Calculated properties

AM05 gives PbO2 [I41/amd] a calculated band gap of 0.00 eV. Measurements on PbO2 (β, P42/mnm) find an optical gap of 1.7 eV. HSE12s predicts that WNb2Mo3 [Amm2] has a density of states within about 0.2 eV of the Fermi level of 0.407 states/eV per atom. GLLB-SC gives AsCdCl6Tl [P312, No. 149] a calculated band gap of 4.62 eV. DFT-PBEsol gives CSi [Imm2, No. 44] (under biaxial strain of +2.25% in the (010) plane) an energy relative to the unstrained cell of 15.11 meV/atom and a mean in-plane stress, positive in tension of 9.841 GPa. DFT-r2SCAN predicts that Au4InSn [Cmmm, No. 65] has a density of 14.29 g/cm³, a mean distance to the nearest neighbour of 2.788 Å, a lattice constant a of 5.437 Å, a lattice constant b of 8.402 Å, a lattice constant c of 5.198 Å and a mean distance from the Sn site to its 12 nearest neighbours of 3.100 Å. DFT (LDA) gives NiPtTe4 [C2/m, No. 12] a volume of 22.7 Å³/atom. DFT-r2SCAN gives Al4Ba2Ga3InLa2 [I4mm, No. 107] a volume of 27.4 Å³/atom. AM05 predicts that PdSrZn [P-6m2, No. 187] has a volume of 23.4 Å³/atom. DFT-r2SCAN predicts that CaSnZn [P6_3/mmc, No. 194] (lattice fixed to that of BaZnSn) has a resistivity times mean free path, ρλ (along c) of 91.38 10⁻¹⁶ Ω m². DFT-r2SCAN predicts that GeSi2Sn3 [Cm, No. 8] has a volume of 27.5 Å³/atom. DFT-r2SCAN predicts that half-Heusler AsIrZr has a bulk modulus of 171 GPa. r2SCAN+SOC predicts that stannite Cu2HgSnSe4 [I-42m] has a volume of 24.6 Å³/atom. Experimentally, Cu2HgSnSe4 (I-42m) has a volume of 24.25 Å³/atom (diffraction).